Calculated properties

We ran PBE on Hf3NbO8 (space group P-4m2, No. 115) (+1% biaxial strain in the (001) plane) and found that its strain perpendicular to the (001) plane is -0.457 %. When Ga2AlN3 (space group P3m1, No. 156) (P3m1 order with 17% unlike pairs) is calculated with revPBE (remark: doubtful: it includes the strain energy of another functional's geometry), the energy measured from that of the P3m1 ordering with an unlike-pair fraction of 33% is -0.945 meV/atom. When Sr2RuSnO6 (space group I4/m, No. 87) (+1.6% uniaxial strain along [001], other dimensions held) is calculated with PBEsol, the density of electronic states g(E) within roughly 0.2 eV on either side of the Fermi level is 0.467 states/eV per atom, the near-EF spin polarization is -98.58 % and the maximum atom-resolved spin moment is 1.364 Bohr magnetons. Experimentally, HfN (Fm-3m) has a formation enthalpy of -374 kJ/mol (298 K). We ran PET-OMAD-S (machine-learned potential) on rock-salt HfN (space group Fm-3m) and found that its formation enthalpy is -1.9 eV/atom. We ran PBE on alpha-NaS (space group P-62m, No. 189) (at 2 GPa) (remark: doubtful) and found that its frequency of the lowest Γ-point optical mode (negative values denote imaginary frequencies) is 71.05 1/cm. Measurements on YS (Fm-3m) find a volume of 20.65 Å³/atom (diffraction). We ran LDA on rock-salt YS (space group Fm-3m, No. 225) and found that its V/N is 20 Å³/atom. When orthorhombic SiSe2 (-1.5% biaxial strain in the (100) plane) is calculated with r2SCAN+D3(BJ), the strain perpendicular to the (100) plane is 0.817 %. When double perovskite LiSr2ReO6 (space group Fm-3m, No. 225) is calculated with r²SCAN (remark: doubtful), the harmonic average of the effective mass of holes over crystal directions is 1.613 m₀.